r2SCAN+U run on Ba3Cr2O6 (R-3c) finished: atomic volume = 14.8 Å³/atom
r2SCAN+rVV10 run on Bi2Ca5Ge (#62) finished: atomic volume = 30.9 Å³/atom
r2SCAN+U run on Tl4CaMn3F12 (Im-3m) finished: atomic volume = 15.8 Å³/atom
r2SCAN+rVV10 run on C10H12S4 (#2) finished: atomic volume = 10.4 Å³/atom; vs measured: volume = 11.13 Å³/atom (120 K, diffraction)
r2SCAN+rVV10 run on P2PdRb2 (#63) finished: atomic volume = 28.1 Å³/atom
r²SCAN run on GeNi4Si3Y2 (#115) finished: atomic volume = 14.9 Å³/atom
r²SCAN run on NaNpO5Ti (#15) finished: atomic volume = 15.9 Å³/atom
r²SCAN run on MnNb5W4 (#123) finished: atomic volume = 16.6 Å³/atom
r²SCAN run on Ag12Au3Ga (#123) finished: atomic volume = 17.2 Å³/atom
r²SCAN run on GaPt6Zn8 (#148) finished: atomic volume = 16.1 Å³/atom
r²SCAN run on AuIr2Mg2Sc5 (#127) finished: atomic volume = 21.1 Å³/atom
r²SCAN run on Dy4O7S3Si2 (#141) finished: atomic volume = 14.4 Å³/atom; vs measured: volume = 14.56 Å³/atom (diffraction)